Relaxed structures from a DFT study of Re on Si's site in ZrSiO4 (I41/amd)

They can include metastable forms and reference structures, such as a clean host or a free molecule. Learned potentials proposed many of the starting structures, and made any amorphous part.

A periodic cell (O64ReSi15Zr16, charge -3), relaxed in r2SCAN with forces of up to 0.30 eV/Å left:
96
Lattice="6.6226 -6.6226 5.988 6.6226 6.6226 5.988 -6.6226 -6.6226 5.988" pbc="T T T"
O -1.221 -1.678 2.661
O 1.232 -1.653 2.71
Si -0.012 -1.655 3.743
Zr 3.249 1.623 3.764
O 3.255 -2.899 4.187
O 3.409 -0.47 4.157
O 0.013 -2.873 4.815
O -0.113 -0.423 4.787
Zr -0.03 -4.969 5.224
Si 3.295 -1.663 5.244
O 2.034 -5.151 5.543
O -4.529 -4.974 5.658
O -2.107 -4.973 5.675
O 4.445 -4.923 5.713
O 2.162 1.637 5.737
O 4.581 1.631 5.7
O 2.039 -1.483 6.234
O 4.502 -1.749 6.325
Si -3.333 -4.983 6.746
Si 3.151 -4.953 6.715
Zr 6.624 -1.706 6.734
Zr 0.012 -1.645 6.748
Zr 6.628 5.023 6.724
Si 3.383 1.61 6.787
O 6.705 -6.229 7.118
O 6.619 -3.703 7.094
O 6.63 0.439 7.148
O -0.018 -6.184 7.167
O -0.061 -3.755 7.154
O 6.617 2.893 7.161
O 2.639 -3.651 7.5
O -3.283 -6.216 7.793
O 3.192 -6.178 7.781
O -3.345 -3.761 7.811
O 3.344 2.859 7.831
O 3.362 0.389 7.85
Zr -3.314 -8.286 8.248
Zr 3.313 -8.267 8.234
Zr 3.364 -1.845 8.238
Si 6.617 1.66 8.207
Si -0.013 -4.965 8.25
Re 6.068 -4.997 8.605
O 4.636 -3.817 8.591
O 1.218 -1.623 8.636
O -1.219 -8.29 8.656
O 1.224 -8.263 8.659
O -1.221 -1.689 8.662
O 7.872 -1.659 8.679
O 5.435 -1.469 8.671
O -1.246 -4.956 9.302
O 1.183 -5.023 9.343
O 5.413 1.667 9.31
O 7.846 1.657 9.258
O 7.899 -5.178 9.408
Si 0.001 -8.283 9.727
Zr 3.414 -4.965 9.735
Si 0.014 -1.655 9.719
Si 6.637 -1.639 9.732
Zr 3.294 1.614 9.731
Zr 9.928 1.632 9.728
O 3.344 -7.106 10.14
O 9.962 -0.465 10.14
O 3.306 -9.527 10.161
O 3.138 -2.86 10.208
O 9.926 -2.893 10.168
O 3.313 -0.431 10.2
O 0.019 -9.514 10.765
O -0.025 -7.08 10.808
O 0.02 -2.869 10.793
O 6.641 -2.822 10.849
O -0.018 -0.431 10.776
O 6.635 -0.424 10.815
Si 3.321 -8.304 11.223
Zr 0.023 -4.972 11.22
Zr 6.728 -4.943 11.225
Si 9.932 -1.67 11.227
Si 3.281 -1.648 11.252
Zr -0.02 -11.586 11.351
O 4.547 -4.939 11.637
O 2.085 -4.996 11.705
O 2.105 -8.274 12.297
O 4.533 -8.315 12.305
O 4.527 -1.686 12.296
O 8.712 -1.671 12.298
O 11.14 -1.65 12.303
O 2.098 -1.641 12.355
Si 3.336 -4.974 12.718
Zr 6.62 -1.65 12.732
O 6.574 -6.196 13.194
O 6.627 -3.727 13.21
O 3.356 -6.201 13.791
O 3.333 -3.757 13.802
Zr 3.318 -8.303 14.22
Si 6.609 -4.969 14.258
O 5.387 -4.961 15.331
O 7.846 -4.983 15.302

A periodic cell (O64ReSi15Zr16, charge -5), relaxed in r2SCAN with forces of up to 0.84 eV/Å left:
96
Lattice="6.6226 -6.6226 5.988 6.6226 6.6226 5.988 -6.6226 -6.6226 5.988" pbc="T T T"
O -1.173 -1.476 2.632
O 1.237 -1.755 2.691
Si 0.14 -0.717 3.403
Zr 2.846 1.705 3.69
O 3.356 -2.9 4.223
O 3.275 -0.456 4.184
O 0.025 -3.057 5.022
O -0.151 -0.562 4.992
Zr 0.018 -4.962 5.293
Si 3.324 -1.656 5.268
O -4.486 -4.941 5.617
O -2.088 -5.058 5.724
O 2.119 -5.007 5.71
O 4.534 -4.992 5.702
O 2.072 1.573 5.751
O 4.572 1.624 5.81
O 4.546 -1.658 6.339
O 2.13 -1.674 6.354
Zr 0.005 -1.798 6.678
Zr 6.621 4.884 6.69
Si -3.331 -4.965 6.75
Si 3.331 -4.994 6.782
Zr 6.658 -1.793 6.775
Si 3.312 1.603 6.778
O 6.739 -6.326 6.948
O 6.692 -3.778 7.011
O 0.003 -6.239 7.184
O 6.613 0.381 7.207
O 6.597 2.828 7.222
O -0.022 -3.827 7.316
O -3.545 -6.175 7.807
O 3.329 -6.221 7.829
O 3.289 -3.77 7.836
O -3.299 -3.72 7.774
O 3.321 0.389 7.866
O 3.311 2.828 7.862
Zr -3.354 -8.271 8.287
Zr 3.381 -8.3 8.256
Si -0.046 -5.073 8.328
Zr 3.374 -1.708 8.278
Si 6.628 1.594 8.273
Re 7.11 -5.237 8.556
O -1.208 -1.719 8.646
O 7.877 -1.613 8.618
O -1.218 -8.259 8.694
O 1.274 -8.255 8.7
O 5.473 -1.882 8.697
O 1.279 -1.76 8.687
O 5.409 1.564 9.348
O 7.863 1.62 9.328
O -1.279 -5.113 9.365
O 1.211 -5.08 9.357
O 5.315 -4.832 9.447
Si 0.027 -8.299 9.731
Si 0.016 -1.745 9.695
Zr 3.367 -4.982 9.799
Si 6.724 -2.05 9.811
Zr 3.327 1.621 9.757
Zr 9.935 1.639 9.785
O 7.611 -3.67 9.851
O 10.041 -2.857 10.143
O 3.393 -9.524 10.167
O 3.353 -7.09 10.176
O 3.306 -2.891 10.226
O 3.344 -0.47 10.181
O 9.95 -0.435 10.216
O 0.012 -9.559 10.721
O -0.006 -0.514 10.728
O 0.008 -7.125 10.847
O -0.021 -2.958 10.785
O 6.813 -0.667 10.795
O 5.979 -2.832 11.129
Si 3.349 -8.305 11.239
Zr 6.534 -4.943 11.239
Si 9.937 -1.689 11.241
Zr 0.012 -11.63 11.277
Zr -0.079 -5.058 11.253
Si 3.318 -1.664 11.278
O 2.023 -4.978 11.729
O 4.449 -5.052 11.76
O 2.103 -8.296 12.262
O 8.732 -1.774 12.321
O 2.061 -1.744 12.286
O 11.149 -1.703 12.313
O 4.505 -8.31 12.358
O 4.422 -1.465 12.448
Zr 6.578 -1.683 12.735
Si 3.232 -4.985 12.793
O 6.615 -6.248 13.217
O 6.678 -3.748 13.294
O 3.297 -3.752 13.847
O 3.262 -6.196 13.867
Zr 3.31 -8.288 14.236
Si 6.633 -5.035 14.263
O 7.864 -5.054 15.327
O 5.391 -5.015 15.322

A periodic cell (O64ReSi15Zr16, charge -5), relaxed in r2SCAN with forces of up to 0.13 eV/Å left:
96
Lattice="6.6226 -6.6226 5.988 6.6226 6.6226 5.988 -6.6226 -6.6226 5.988" pbc="T T T"
O 1.273 -1.694 2.745
O -1.159 -1.27 2.705
Zr 3.187 1.614 3.744
Si 0.032 -1.61 3.769
O 3.31 -2.855 4.15
O 3.317 -0.455 4.25
O -0.106 -2.873 4.769
O 0.074 -0.479 4.923
Zr 0.021 -4.984 5.222
Si 3.308 -1.702 5.273
O 1.924 -4.983 5.501
O 4.425 -4.813 5.53
O -2.308 -5.167 5.716
O 4.484 1.645 5.663
O 2.048 1.654 5.782
O 2.084 -1.755 6.339
O 4.519 -1.699 6.341
O -5.309 -5.982 6.652
Si -3.69 -5.077 6.703
Zr 6.625 -1.744 6.727
Zr -0.017 -1.676 6.751
Si 3.306 1.626 6.776
Zr 6.706 5.38 6.792
Si 4.255 -5.126 7.113
O -0.081 -3.76 7.146
O 6.751 -3.691 7.114
O 6.53 0.445 7.145
O -0.015 -6.215 7.188
O 6.481 2.943 7.166
O 3.204 -6.213 7.824
O -3.523 -3.826 7.817
O 3.339 0.376 7.803
O 3.351 2.868 7.82
O -3.251 -6.232 7.891
O 3.518 -3.805 7.89
Re 6.363 -5.534 7.96
Zr 3.338 -8.232 8.226
Si -0.044 -4.973 8.232
Si 6.531 1.694 8.186
Zr -3.297 -8.289 8.26
Zr 3.307 -1.738 8.252
O -1.203 -8.246 8.636
O -1.25 -1.688 8.644
O 1.19 -1.677 8.644
O 1.24 -8.286 8.662
O 5.386 -1.665 8.689
O 7.837 -1.633 8.675
O 7.779 1.669 9.197
O -1.256 -4.953 9.303
O 1.185 -4.929 9.289
O 5.362 1.63 9.325
O 7.826 -5.076 9.492
O 5.272 -5.069 9.565
Si 0.004 -8.214 9.715
Si -0.034 -1.668 9.727
Si 6.616 -1.675 9.733
Zr 3.247 -4.967 9.824
Zr 9.813 1.644 9.84
Zr 3.296 1.694 9.766
O 3.557 -9.392 10.048
O 3.226 -7.035 10.216
O 3.29 -2.874 10.182
O 9.938 -2.897 10.168
O 3.21 -0.457 10.175
O 9.939 -0.481 10.161
O -0.011 -2.907 10.727
O -0.065 -0.418 10.739
O -0.067 -9.427 10.756
O 0.009 -6.994 10.766
O 6.626 -2.882 10.808
O 6.607 -0.465 10.807
Si 3.322 -8.294 11.222
Zr 6.595 -4.983 11.218
Zr -0.073 -4.896 11.241
Si 9.953 -1.678 11.244
Zr 0.031 -11.52 11.274
Si 3.308 -1.663 11.254
O 2.146 -10.945 11.38
O 2.022 -4.946 11.715
O 4.469 -4.972 11.775
O 2.092 -8.295 12.273
O 4.514 -8.303 12.322
O 4.562 -1.676 12.279
O 8.71 -1.71 12.292
O 11.15 -1.645 12.333
O 2.143 -1.784 12.352
Zr 6.63 -1.663 12.719
Si 3.235 -4.992 12.805
O 6.555 -6.218 13.168
O 6.59 -3.741 13.163
O 3.217 -6.254 13.815
O 3.267 -3.771 13.858
Zr 3.278 -8.349 14.221
Si 6.572 -4.981 14.226
O 7.861 -5.019 15.192
O 5.356 -4.964 15.269

A periodic cell (O64ReSi15Zr16, charge +3), relaxed in r2SCAN:
96
Lattice="6.6226 -6.6226 5.988 6.6226 6.6226 5.988 -6.6226 -6.6226 5.988" pbc="T T T"
O -1.207 -1.642 2.652
O 1.218 -1.64 2.652
Si 0.005 -1.643 3.736
Zr 3.481 1.656 3.772
O 3.33 -2.879 4.17
O 3.324 -0.425 4.171
O 0.005 -0.349 4.736
O 0.005 -2.846 4.821
Zr 0.005 -4.967 5.239
Si 3.319 -1.654 5.239
O -4.616 -4.967 5.745
O -2.117 -4.965 5.655
O 2.125 -4.968 5.656
O 4.622 -4.967 5.74
O 2.108 1.656 5.669
O 4.562 1.656 5.682
O 2.093 -1.642 6.307
O 4.547 -1.65 6.307
Si -3.319 -4.967 6.742
Si 3.329 -4.967 6.741
Zr 0.006 -1.683 6.736
Zr 6.628 -1.492 6.706
Si 3.324 1.656 6.747
Zr 6.629 4.804 6.706
O 6.621 -6.296 7.141
O 0.003 -6.182 7.141
O 0.006 -3.751 7.141
O 6.623 -3.636 7.142
O 6.629 0.469 7.165
O 6.628 2.844 7.167
O -3.318 -6.18 7.825
O 3.331 -6.179 7.825
O -3.32 -3.755 7.826
O 3.331 -3.755 7.825
O 3.331 0.439 7.817
O 3.333 2.872 7.817
Zr -3.3 -8.284 8.233
Zr 3.312 -8.284 8.232
Si 0.005 -4.967 8.198
Re 6.627 -4.967 8.233
Zr 3.312 -1.65 8.232
Si 6.628 1.656 8.267
O -1.211 -8.264 8.648
O 1.223 -8.261 8.649
O -1.211 -1.671 8.649
O 1.223 -1.671 8.648
O 5.415 -1.667 8.64
O 7.841 -1.67 8.639
O -1.182 -4.966 9.299
O 1.193 -4.968 9.299
O 5.298 -4.968 9.326
O 7.959 -4.971 9.322
O 5.412 1.654 9.324
O 7.843 1.656 9.324
Si 0.006 -8.27 9.718
Si 0.006 -1.663 9.718
Si 6.628 -1.668 9.723
Zr 3.344 1.656 9.729
Zr 9.912 1.656 9.729
Zr 3.154 -4.966 9.76
O 3.303 -9.501 10.157
O 3.312 -7.047 10.159
O 3.311 -2.885 10.158
O 9.945 -2.886 10.159
O 3.303 -0.431 10.159
O 9.952 -0.432 10.158
O 6.629 -2.964 10.721
O 0.005 -9.487 10.796
O 0.005 -7.033 10.784
O 0.006 -2.901 10.784
O 6.629 -0.466 10.81
O 0.006 -0.447 10.797
Zr 0.004 -11.589 11.044
Si 3.316 -8.277 11.227
Zr 0.005 -4.966 11.226
Si 3.316 -1.657 11.227
Si 9.941 -1.657 11.227
Zr 6.628 -4.967 11.409
O 2.072 -4.966 11.669
O 4.526 -4.966 11.658
O 2.086 -8.273 12.294
O 4.54 -8.266 12.296
O 2.087 -1.661 12.295
O 4.541 -1.67 12.295
O 8.716 -1.669 12.296
O 11.171 -1.661 12.294
Si 3.309 -4.967 12.736
Zr 6.629 -1.628 12.725
O 6.629 -6.19 13.166
O 6.63 -3.743 13.166
O 3.3 -6.184 13.804
O 3.301 -3.75 13.806
Zr 3.322 -8.273 14.221
Si 6.629 -4.967 14.221
O 5.405 -4.967 15.275
O 7.851 -4.966 15.277

A periodic cell (O64ReSi15Zr16, charge -2, atomic moments summing to 2.7 μB), relaxed in r2SCAN with forces of up to 0.16 eV/Å left:
96
Lattice="6.6226 -6.6226 5.988 6.6226 6.6226 5.988 -6.6226 -6.6226 5.988" pbc="T T T"
O 0.435 0.381 0.832
O -1.205 -1.634 2.638
O 1.238 -1.632 2.706
Si -0.013 -1.632 3.739
O 1.275 1.22 3.659
Zr 3.259 1.627 3.793
O 3.333 -2.9 4.198
O 3.385 -0.467 4.154
O -0.004 -2.886 4.788
O -0.152 -0.487 4.882
Zr 0 -4.968 5.241
Si 3.309 -1.658 5.239
O 4.482 -5.118 5.6
O -4.481 -4.816 5.598
O -2.081 -4.963 5.691
O 2.081 -4.973 5.692
O 4.548 1.649 5.683
O 2.115 1.715 5.79
O 2.069 -1.634 6.282
O 4.5 -1.584 6.326
Si -3.335 -4.954 6.74
Si 3.335 -4.981 6.741
Zr -0.026 -1.673 6.719
Zr 6.594 -1.707 6.687
Zr 6.65 5.019 6.686
O 6.19 -3.693 6.821
Si 3.359 1.672 6.788
O 0.004 -6.18 7.151
O -0.004 -3.755 7.152
O 6.61 0.431 7.167
O 6.637 2.88 7.168
O -3.335 -6.206 7.773
O 3.334 -6.173 7.843
O -3.333 -3.763 7.842
O 3.335 -3.729 7.774
O 3.345 0.445 7.848
O 3.387 2.897 7.845
Zr -3.309 -8.281 8.236
Zr 3.341 -8.249 8.232
Si 0 -4.968 8.238
Re 6.623 -4.968 8.234
Zr 3.309 -1.654 8.234
Si 6.623 1.655 8.229
O -1.21 -8.245 8.619
O 1.243 -8.204 8.623
O -1.242 -1.731 8.623
O 1.21 -1.691 8.62
O 7.827 -1.679 8.625
O 5.384 -1.68 8.694
O -1.224 -4.982 9.3
O 1.224 -4.955 9.301
O 5.411 1.659 9.316
O 7.835 1.651 9.316
O 5.348 -4.536 9.647
Si 0.017 -8.231 9.68
Si -0.017 -1.704 9.681
Si 6.636 -1.681 9.727
Zr 3.327 1.682 9.748
Zr 3.362 -4.94 9.781
Zr 9.919 1.628 9.751
O 3.344 -9.464 10.133
O 3.239 -2.846 10.142
O 9.903 -0.471 10.134
O 3.328 -7.043 10.175
O 9.919 -2.893 10.175
O 3.289 -0.413 10.186
O 0.059 -9.476 10.677
O -0.06 -0.459 10.678
O -0.007 -7.043 10.785
O 0.006 -2.893 10.785
O 6.627 -0.427 10.776
O 6.773 -2.826 10.869
Zr 0 -11.59 11.176
Si 3.304 -8.271 11.228
Zr 0 -4.969 11.229
Si 3.313 -1.654 11.228
Si 9.942 -1.665 11.228
Zr 6.624 -4.968 11.279
O 2.075 -4.961 11.671
O 4.508 -5.028 11.779
O 2.075 -8.295 12.281
O 4.497 -8.311 12.323
O 2.123 -1.73 12.315
O 4.554 -1.679 12.27
O 8.749 -1.625 12.322
O 11.171 -1.641 12.281
Zr 6.651 -1.641 12.708
Si 3.263 -4.985 12.776
O 6.622 -6.205 13.179
O 6.624 -3.731 13.179
O 3.236 -6.211 13.833
O 3.276 -3.758 13.837
Zr 3.281 -8.31 14.223
Si 6.623 -4.968 14.222
O 5.385 -4.969 15.264
O 7.86 -4.967 15.265

A periodic cell (O64ReSi15Zr16, charge -5), relaxed in r2SCAN with forces of up to 0.13 eV/Å left:
96
Lattice="6.6226 -6.6226 5.988 6.6226 6.6226 5.988 -6.6226 -6.6226 5.988" pbc="T T T"
O 1.259 -1.727 2.586
O -1.146 -1.457 2.663
Zr 2.851 1.577 3.652
Si 0.105 -1.289 3.776
O 0.996 0.331 3.816
O 3.422 -0.483 4.112
O 3.334 -2.905 4.185
O 0.196 -2.672 4.763
Zr 0.021 -5.002 5.25
Si 3.318 -1.65 5.211
O -4.484 -5.018 5.571
O 2.124 -4.953 5.666
O 4.538 -4.97 5.659
O -2.085 -4.904 5.68
O 2.072 1.71 5.71
O 4.575 1.659 5.767
O 2.112 -1.567 6.291
O 4.531 -1.636 6.281
Zr 6.624 -1.593 6.648
Si -3.33 -4.997 6.705
Si 3.335 -4.967 6.739
Zr -0.041 -1.656 6.706
Si 3.314 1.68 6.734
Zr 6.661 5.072 6.732
O 6.739 -3.635 6.903
O 6.695 -6.185 6.963
O 0.006 -3.721 7.14
O 6.602 0.46 7.179
O 6.616 2.902 7.165
O -0.015 -6.136 7.27
O -3.296 -6.241 7.729
O 3.292 -6.191 7.793
O -3.544 -3.788 7.764
O 3.332 -3.741 7.786
O 3.315 0.456 7.818
O 3.325 2.895 7.822
Zr -3.306 -8.295 8.204
Zr 3.379 -8.256 8.235
Zr 3.388 -1.659 8.214
Si 6.632 1.691 8.233
Si -0.043 -4.888 8.282
Re 7.106 -4.735 8.495
O -1.202 -8.241 8.603
O 1.282 -8.202 8.643
O 5.454 -1.864 8.576
O 7.862 -1.583 8.635
O -1.215 -1.702 8.652
O 1.278 -1.707 8.659
O -1.278 -4.852 9.318
O 1.214 -4.881 9.313
O 5.412 1.72 9.308
O 7.869 1.666 9.286
O 5.323 -5.134 9.399
Si 6.767 -2.623 9.351
Si 0.021 -8.217 9.654
Si 0.031 -1.664 9.689
Zr 9.939 1.643 9.739
Zr 3.331 1.663 9.711
Zr 3.372 -4.979 9.757
O 3.348 -9.49 10.136
O 3.356 -2.871 10.132
O 9.9 -2.884 10.128
O 3.395 -0.436 10.126
O 3.31 -7.069 10.182
O 9.983 -0.439 10.17
O -0.004 -9.45 10.685
O -0.015 -7.004 10.744
O 0.017 -0.405 10.68
O 0.009 -2.839 10.804
O 6.472 -2.781 10.939
O 6.655 -0.283 10.964
O 5.983 -7.128 11.081
Zr 0.018 -11.58 11.226
Si 3.324 -8.297 11.234
Zr 6.538 -5.015 11.199
Zr -0.08 -4.906 11.21
Si 3.354 -1.657 11.196
Si 9.949 -1.685 11.213
O 2.025 -4.981 11.686
O 4.453 -4.911 11.716
O 2.065 -8.219 12.24
O 2.106 -1.669 12.219
O 4.51 -1.65 12.316
O 8.758 -1.666 12.302
O 11.173 -1.679 12.284
O 4.428 -8.497 12.404
Zr 6.633 -1.544 12.617
Si 3.236 -4.977 12.749
O 6.617 -3.712 13.178
O 6.682 -6.216 13.253
O 3.3 -6.211 13.802
O 3.27 -3.766 13.824
Zr 3.269 -8.314 14.231
Si 6.636 -4.928 14.221
O 5.393 -4.949 15.279
O 7.869 -4.909 15.282

A periodic cell (O168ReSi41Zr42, charge +3), relaxed in r2SCAN:
252
Lattice="-13.2452 0 5.988 -6.6226 -13.2452 0 3.3113 3.3113 14.9701" pbc="T T T"
O -4.552 -8.279 0.321
Si -3.31 -4.968 0.745
O -6.708 -12.933 1.169
O -6.713 -10.244 1.163
O -9.914 -12.796 1.836
O -3.322 -6.189 1.817
O -3.301 -3.747 1.82
Re -6.633 -11.587 2.238
Zr -3.318 -1.667 2.25
Si -6.622 -4.895 2.26
O -5.418 -8.305 2.65
O -7.84 -8.277 2.657
O -1.211 -1.655 2.662
O -5.4 -1.627 2.679
O -12.101 -11.589 3.325
O -7.84 -4.95 3.323
O -5.402 -4.946 3.321
O -7.948 -11.591 3.35
Si -6.627 -8.292 3.741
Zr -9.934 -4.965 3.745
Zr -3.312 -4.964 3.745
Si -6.625 -1.644 3.748
Zr -10.13 -11.588 3.771
O -9.939 -9.517 4.168
O -9.933 -7.071 4.16
O -3.331 -7.069 4.155
O -9.932 -2.866 4.169
O -3.303 -2.86 4.161
O -3.311 -0.415 4.171
O -6.626 -9.593 4.736
O 0.003 -0.342 4.739
O -13.264 -9.532 4.812
O -13.249 -7.099 4.811
O -6.619 -7.093 4.826
O -6.62 -2.868 4.816
O -6.635 -0.424 4.821
Si -9.932 -8.288 5.238
Zr -13.245 -5.039 5.214
Zr -6.624 -4.961 5.238
Si -9.94 -1.648 5.24
Si -3.302 -1.645 5.241
Zr -13.318 -11.603 5.267
Zr -6.624 -11.591 5.456
O -15.427 -11.594 5.644
O -11.193 -11.59 5.679
O -8.733 -11.586 5.66
O -11.16 -4.978 5.661
O -8.716 -4.973 5.661
O -4.533 -4.962 5.655
O -2.093 -4.956 5.653
O -17.942 -11.589 5.815
O -15.352 -8.302 6.312
O -11.153 -8.295 6.308
O -8.701 -8.3 6.298
O -4.551 -8.303 6.296
O -11.166 -1.658 6.313
O -8.722 -1.643 6.316
O -4.524 -1.646 6.309
O -2.072 -1.631 6.302
Si -9.95 -11.588 6.743
Zr -13.248 -8.309 6.733
Si -9.937 -4.975 6.733
Si -3.312 -4.959 6.728
Zr -13.238 -1.862 6.714
Zr -6.617 -1.666 6.737
Si -16.605 -11.593 6.753
Zr -6.629 -8.242 6.756
O -13.26 -10.391 7.16
O -6.616 -10.376 7.206
O -13.249 -6.24 7.16
O -6.624 -6.182 7.159
O -13.243 -3.828 7.161
O -6.626 -3.749 7.152
O -6.636 0.43 7.162
O 0.009 0.442 7.206
O -16.56 -10.38 7.832
O -9.927 -10.369 7.808
O -9.934 -6.194 7.804
O -3.318 -6.183 7.79
O -9.946 -3.75 7.803
O -3.308 -3.738 7.801
O -9.938 0.44 7.833
O -3.303 0.438 7.805
Si -13.186 -11.603 8.232
Zr -16.549 -8.269 8.231
Zr -9.941 -8.279 8.233
Zr -3.312 -8.277 8.2
Si -13.245 -5.043 8.247
Si -6.625 -4.96 8.234
Zr -9.918 -1.671 8.236
Zr -3.309 -1.648 8.234
Si 0.017 1.656 8.3
O -7.841 -8.273 8.65
O -12.035 -1.633 8.641
O -14.47 -8.301 8.66
O -12.031 -8.302 8.653
O -5.408 -8.272 8.653
O -7.839 -1.654 8.661
O -1.211 -1.657 8.657
O -5.402 -1.65 8.653
O -18.52 -11.587 9.285
O -14.392 -11.595 9.321
O -11.979 -11.594 9.302
O -14.467 -4.99 9.306
O -12.027 -4.989 9.309
O -7.845 -4.96 9.302
O -5.405 -4.963 9.302
O -1.208 1.654 9.337
O 1.243 1.657 9.337
Zr -9.906 -11.584 9.738
Si -13.246 -8.294 9.731
Si -6.627 -8.276 9.729
Zr -9.931 -4.969 9.73
Zr -3.314 -4.95 9.715
Si -6.615 -1.651 9.733
Si 0.005 -1.656 9.738
Si -13.243 -1.643 9.733
Zr -16.358 -11.594 9.765
O -9.941 -7.056 10.149
O -3.311 -7.048 10.117
O -9.947 -2.865 10.149
O -3.3 -0.425 10.15
O -16.558 -9.517 10.156
O -9.929 -9.494 10.153
O -3.311 -2.865 10.153
O -9.926 -0.423 10.161
O -13.244 -9.511 10.806
O -6.628 -9.494 10.805
O -13.249 -7.067 10.797
O -6.634 -7.058 10.804
O -6.617 -2.869 10.805
O -13.238 -2.843 10.817
O -6.616 -0.428 10.803
O 0.012 -0.436 10.81
Si -16.569 -8.285 11.219
Si -9.945 -8.273 11.221
Si -3.32 -8.276 11.151
Zr -13.244 -4.976 11.226
Zr -6.623 -4.958 11.223
Si -9.938 -1.651 11.23
Si -3.307 -1.643 11.222
Zr -6.556 1.652 11.258
Zr 0.022 1.652 11.257
O -17.759 -11.597 11.644
O -11.155 -4.959 11.649
O -8.713 -4.965 11.648
O -4.533 -4.959 11.646
O -2.095 -4.96 11.645
O -15.303 -11.596 11.667
O -4.498 1.671 11.658
O -2.064 1.677 11.665
O 2.107 1.651 11.663
O -4.538 -8.277 12.24
O -15.349 -8.278 12.288
O -11.156 -8.274 12.301
O -8.722 -8.269 12.296
O -8.718 -1.656 12.3
O -11.166 -1.632 12.293
O -4.524 -1.63 12.299
O -2.089 -1.635 12.299
Zr -13.25 -8.28 12.717
Zr -6.667 -8.273 12.702
Si -9.933 -4.96 12.718
Si -3.314 -4.946 12.712
Zr -6.621 -1.658 12.724
Zr 0.002 -1.661 12.727
Si -9.917 1.65 12.73
Si -3.28 1.688 12.73
Zr -13.241 -1.694 12.751
O -13.249 -6.187 13.137
O -13.247 -3.753 13.148
O -6.62 -3.751 13.146
O -13.224 -10.372 13.153
O -6.59 -10.353 13.165
O -6.603 -6.199 13.155
O -6.595 0.437 13.152
O 0.012 0.441 13.159
O -16.553 -10.373 13.787
O -9.915 -10.343 13.803
O -9.927 -6.179 13.793
O -3.315 -6.169 13.791
O -9.934 -3.743 13.792
O -3.309 -3.712 13.782
O -9.927 0.432 13.799
O -3.293 0.47 13.801
Zr -3.343 -8.276 14.001
Zr -9.945 -8.26 14.216
Si -13.248 -4.977 14.22
Si -6.617 -4.969 14.218
Zr -9.924 -1.659 14.223
Zr -3.308 -1.587 14.197
Si -6.606 1.655 14.228
Si 0.016 1.662 14.229
O -14.47 -8.281 14.63
O -12.029 -8.272 14.642
O -7.823 -8.273 14.638
O -12.024 -1.664 14.647
O -7.833 -1.655 14.644
O -5.389 -1.651 14.648
O -1.221 -1.648 14.645
O -5.338 -8.277 14.693
O -14.467 -4.969 15.29
O -12.029 -4.97 15.29
O -7.831 -4.975 15.298
O -5.388 -4.957 15.288
O -7.83 1.65 15.293
O 1.244 1.646 15.297
O -5.39 1.662 15.302
O -1.2 1.675 15.306
Si -13.254 -8.279 15.704
Si -6.619 -8.276 15.715
Zr -9.939 -4.961 15.708
Zr -3.315 -4.762 15.687
Si -6.613 -1.652 15.716
Zr -9.91 1.641 15.719
Zr -3.305 1.689 15.723
O -16.553 -9.507 16.108
O -9.95 -9.483 16.142
O -9.95 -7.05 16.139
O -9.929 -2.885 16.138
O -3.306 -2.798 16.143
O -9.928 -0.445 16.146
O -3.306 -0.384 16.148
O -13.254 -9.495 16.786
O -13.259 -7.065 16.786
O -6.603 -7.068 16.805
O -13.248 -2.876 16.797
O -6.608 -2.875 16.789
O -6.619 -0.437 16.796
Si -9.995 -8.266 17.2
Zr -13.254 -4.963 17.209
Zr -6.638 -4.951 17.213
Si -9.931 -1.669 17.211
Zr -6.615 1.649 17.215
O -11.166 -4.989 17.638
O -8.719 -4.994 17.64
O -8.703 1.649 17.64
O -4.533 1.678 17.65
O -15.358 -8.278 18.244
O -11.198 -8.276 18.285
O -11.148 -1.679 18.288
O -8.712 -1.683 18.286
Zr -13.247 -8.28 18.673
Si -9.945 -5.003 18.704
Si -9.919 1.636 18.712
O -13.291 -6.213 19.147
O -13.249 -3.761 19.136
O -6.661 2.897 19.151
O -9.92 0.399 19.777
O -9.924 2.859 19.789
Si -13.26 -4.98 20.206
O -12.019 -1.667 20.635
